DFT results

We ran DFT (r2SCAN) on Au<sub>3</sub>Cu (space group I4/mmm, tetragonal) and found that its mean atomic volume is 16.2 Å^3/atom. As measured, Au3Cu (Pm-3m) has a volume of 17.07 Å³/atom (diffraction).

When K<sub>5</sub>H<sub>4</sub>F (space group R-3m, rhombohedral) is calculated with vdW-DF3-opt2, the mean atomic volume is 21.2 Å^3/atom.

We ran hybrid DFT (HSE06) on Zn<sub>3</sub>NbAu<sub>4</sub> (space group P4/mmm, tetragonal) and found that its mean atomic volume is 16.3 Å^3/atom.

When NiAu<sub>2</sub> (space group C2/m, monoclinic) (at 16 GPa) is calculated with EAM (force field), the mean atomic volume is 13.8 Å^3/atom.

We ran SevenNet-0 (machine-learned potential) on bismuth oxytelluride (Bi<sub>2</sub>O<sub>2</sub>Te) (space group I4/mmm, tetragonal) and found that its mean atomic volume is 20.8 Å^3/atom.

When Ti<sub>2</sub>CuAl<sub>2</sub> (space group I4mm, tetragonal) (+2% biaxial strain in the (001) plane) is calculated with DFT (r2SCAN), the mean atomic volume is 15.3 Å^3/atom.

When C<sub>26</sub>H<sub>16</sub>O<sub>2</sub> (space group P2<sub>1</sub>/c, monoclinic) is calculated with r²SCAN+D3(BJ), the mean atomic volume is 9.6 Å^3/atom. In experiments on it, the volume is 10.26 Å³/atom (296 K, diffraction).

When LiLuO<sub>2</sub> (space group I4<sub>1</sub>/amd, tetragonal) (-0.75% biaxial strain in the (110) plane) is calculated with hybrid DFT (HSE06), the mean atomic volume is 12.0 Å^3/atom.

When Y<sub>2</sub>Ag<sub>2</sub>Al<sub>3</sub> (space group C2/m, monoclinic) is calculated with PET-OMat-S (machine-learned potential), the mean atomic volume is 20.7 Å^3/atom.

When Fe<sub>2</sub>CoPt (space group I4/mmm, tetragonal) is calculated with EAM (force field), the mean atomic volume is 11.9 Å^3/atom.

We ran DFT (PBEsol) on Pb<sub>2</sub>TiO<sub>4</sub> (space group I4/mmm, tetragonal) (at 9 GPa) and found that its mean atomic volume is 13.1 Å^3/atom.

We ran optPBE-vdW on Cr<sub>2</sub>CoGe (space group P4/mmm, tetragonal) and found that its mean atomic volume is 11.9 Å^3/atom.

When MgZrCo<sub>2</sub> (space group Fm-3m, cubic) is calculated with LAK, the mean atomic volume is 15.0 Å^3/atom.

When Fe2CoMn3 (space group P2/m) (at 4 GPa) is calculated with PET-OMat-S (machine-learned potential), the mean atomic volume is 10.5 Å^3/atom.

We ran DFT (r2SCAN) on Zr2PdMn3Al2 (space group P3m1) (+1.6% biaxial strain in the (10-10) plane) (remark: doubtful) and found that its mean atomic volume is 17.7 Å^3/atom.

We ran SevenNet-l3i5 (machine-learned potential) on SrAuAg (space group C2/m, monoclinic) and found that its mean atomic volume is 26.0 Å^3/atom.

When SrPdF<sub>5</sub> (space group Immm, orthorhombic) is calculated with DFT (PBEsol), the mean atomic volume is 16.8 Å^3/atom.

We ran DFT (PBEsol) on Zr<sub>3</sub>B<sub>2</sub> (space group P4/mbm, tetragonal) and found that its mean atomic volume is 14.7 Å^3/atom.

We ran LAK on CaYSe2 (space group R-3m) and found that its mean atomic volume is 25.5 Å^3/atom.

When Ti<sub>4</sub>CoNi<sub>3</sub>Si<sub>4</sub> (space group Pm, monoclinic) (-1.5% uniaxial strain along [010]) is calculated with DFT (PBEsol), the mean atomic volume is 12.7 Å^3/atom.

We ran PET-OMat-S+D3(BJ) (machine-learned potential) on SrAg<sub>2</sub>GeS<sub>4</sub> (space group Pmn2<sub>1</sub>, orthorhombic) (remark: doubtful: it relaxed to a cell whose proportions differ from the given one's by over 8%) and found that its mean atomic volume is 23.2 Å^3/atom.

We ran DFT (PBEsol) on palladium chloride (PdCl<sub>2</sub>) (space group Pa-3, cubic) and found that its mean atomic volume is 18.5 Å^3/atom. Measurements on PdCl2 (Pnnm) find a volume of 23.33 Å³/atom (diffraction).

We ran TPSS on MgB<sub>2</sub>GeO<sub>6</sub> (space group R-3, rhombohedral) and found that its mean atomic volume is 8.8 Å^3/atom.

When SrCaTe<sub>4</sub> (space group P4/nbm, tetragonal) (+0.8% uniaxial strain along [110]) is calculated with DFT (PBEsol), the mean atomic volume is 31.9 Å^3/atom.

We ran DFT (PBEsol) on AgCuBrI (space group P3m1) and found that its mean atomic volume is 27.3 Å^3/atom.

When calcium peroxide (CaO<sub>2</sub>) (space group I4/mmm, tetragonal) is calculated with hybrid DFT (HSE06), the mean atomic volume is 12.3 Å^3/atom.

We ran PET-OMAD-S (machine-learned potential) on Sn3Pb2Si (space group P3m1) and found that its mean atomic volume is 34.1 Å^3/atom.

When CH<sub>2</sub>ClI (space group Pna2<sub>1</sub>, orthorhombic) (+0.5% biaxial strain in the (001) plane) is calculated with HSE06+D3(BJ), the mean atomic volume is 19.6 Å^3/atom. In experiments on unstrained CH2ClI (Pna21), the volume is 20.71 Å³/atom (180 K, diffraction).

When Sc<sub>4</sub>BSb<sub>2</sub> (space group I4/mmm, tetragonal) (-1% biaxial strain in the (100) plane) is calculated with DFT (r2SCAN), the mean atomic volume is 21.6 Å^3/atom.

We ran r²SCAN+D3(BJ) on carbon tetrabromide phase II (at 4 GPa) and found that its mean atomic volume is 23.9 Å^3/atom. In the lab, CBr4 (C2/c) at ambient pressure shows a volume of 31.88 Å³/atom (diffraction).

When K<sub>2</sub>MnGeF<sub>6</sub> (space group R-3, rhombohedral) (+1% biaxial strain in the (0001) plane) is calculated with DFT (r2SCAN), the mean atomic volume is 15.6 Å^3/atom.

When MgV<sub>2</sub>O<sub>2</sub>F<sub>8</sub> (space group C2/m, monoclinic) (-1% biaxial strain in the (001) plane) is calculated with r²SCAN+D3(BJ), the mean atomic volume is 13.6 Å^3/atom.